Simulation summary

When GeS (orthorhombic (GeS-type, Pnma)) is measured, the ionisation energy is 5.7 eV (photoemission). According to LDA, a sheet of orthorhombic GeS (Pnma) (4 layers) has an IP of 5.11 eV.

At the GGA-PBE level, BiCsF$_{6}$ (R$\bar{3}$) shows a theoretical direct gap E$_{g}$,dir of 2.924 eV.

According to GGA-PBE, TiZrSr$_{2}$O$_{6}$ (P4/mmm) has a crystal density of 5.099 g cm⁻³, a mean nearest-neighbor separation of 2.164 Å, a mean Ti–neighbor distance (6 nearest neighbors) of 1.987 Å and a mean Zr–neighbor distance (6 nearest neighbors) of 2.071 Å.

Experiment gives AlNi (Pm-3m) a volume of 11.96 Å³/atom (diffraction). According to PW91, AlNi (P2$_{1}$3) has a volume per atom of 12.4 Å^3/atom.

At the PET-OMAD-S (machine-learned potential) level, the (100) surface of Cu2ZnPbS4 (I-4) (11.1 Å film) shows an E$_{surf}$ of 0.59 J/m^2.

According to GGA-PBEsol, Li2Ag2SO (Immm) has an effective mass of electrons of 0.34 m₀.

In experiments on KCl (Fm-3m), the volume is 31.08 Å³/atom (298 K, diffraction). According to PET-OMat-S (machine-learned potential), rock salt KCl has a volume per atom of 32.5 Å^3/atom.

According to GGA-PBEsol, the (10-10) surface of In (P63/mmc) (8.6 Å film) has a mean nearest-neighbor separation of 3.272 Å, a distance between the top and bottom atomic planes of the slab of 7.452 Å and a minimum nearest-neighbour distance of 3.266 Å.

According to GGA-PBEsol, a sheet of Ge4H (with Cl for the outermost H) has a vacuum work function of 5.87 eV.

According to rVV10, a neutral vacancy on the tungsten sublattice in MoWS$_{3}$Se (P3m1) (24-atom cell) has a theoretical gap between the highest occupied and lowest unoccupied levels of 0.000 eV.

Experiment gives bulk Sb2Se1.5Te1.5 (alloy) an optical gap of 0.09 eV (optical properties). According to r2SCAN+D3(BJ), a 2D form of ordered Sb$_{2}$Se$_{1.5}$Te$_{1.5}$ (Cm) (1 layer) has a theoretical E$_{g}$ of 0.79 eV.

According to SevenNet-0 (machine-learned potential), Ag$_{6}$AsNO$_{8}$ (P23) (remark: doubtful: the cell and its end members may not have kept one structure) has a mixing enthalpy with respect to P$\bar{4}$3n Ag$_{3}$AsO$_{4}$ and P$\bar{4}$3n Ag$_{3}$NO$_{4}$ of 8.392 meV per atom.

At the r²SCAN level, the (11-20) surface of YScInN3 (P3m1) (6.7 Å film) shows an E$_{surf}$ of 2.08 J/m^2.

According to PBE+D4, ordered InTe$_{0.5}$Se$_{0.5}$ (R3m) (remark: doubtful: the gap is so narrow that the bands may be crossed or inverted) has a theoretical direct gap E$_{g}$,dir of 0.080 eV.

According to WC, NiPtFe$_{2}$(110) (Pmmm) (8.5 Å film) has a magnetic moment of 1.69 μB/atom.

According to GGA-PBEsol, Sc$_{3}$YB$_{8}$ (P6/mmm) has a density of states within about 0.4 eV of the Fermi energy of 0.302 states/eV per atom.

According to GFN1-xTB (tight binding), Ga$_{4}$PAs$_{2}$Sb (P$\bar{4}$2m) has an elastic stiffness c44 of 34.61 GPa, a Poisson's ratio (Voigt–Reuss–Hill average) of 0.297, a hardness (Vickers, empirical estimate) of 4.217 GPa, a longitudinal acoustic velocity (polycrystalline average) of 4.462 km/s, a polycrystalline transverse sound velocity of 2.396 km/s and a θ$_{D}$ from elastic constants of 273.1 K.

At the PET-OMAD-S (machine-learned potential) level, a neutral vacancy on the niobium sublattice in Nb$_{2}$CAl MAX phase (P6$_{3}$/mmc) (32-atom cell, from the pure elements) shows a formation energy of 4.00 eV.

At the r²SCAN level, SrRbCO$_{3}$F(11$\bar{2}$0) (P$\bar{6}$m2) (13.2 Å film) shows a mean nearest-neighbor separation of 1.842 Å, a distance between the top and bottom atomic planes of the slab of 12.67 Å and a minimum nearest-neighbour distance of 1.263 Å.

According to LDA, NbTa$_{2}$C$_{3}$(10$\bar{1}$0) (P$\bar{3}$m1) (8.2 Å film) (remark: doubtful: it includes the strain energy of another functional's geometry) has an E$_{surf}$ of 3.94 J/m^2.

At the GGA-PBEsol level, Al$_{3}$Rh (Pm$\bar{3}$m) shows a density of states within about 0.2 eV of the Fermi energy of 0.314 states/eV per atom.

According to GGA-PBE, the (11-20) surface of ScAlO3 (R3c) (7.7 Å film) has an IP of 6.56 eV.

According to PET-OMAD-S (machine-learned potential), IrRu (P4/mmm) has a θ$_{D}$ from elastic constants of 520.5 K.

According to PET-MAD-S 1.6 (machine-learned potential), the (11-20) surface of Mg2ZnS3 (P-3m1) (7.3 Å film) has an E$_{surf}$ of 0.79 J/m^2.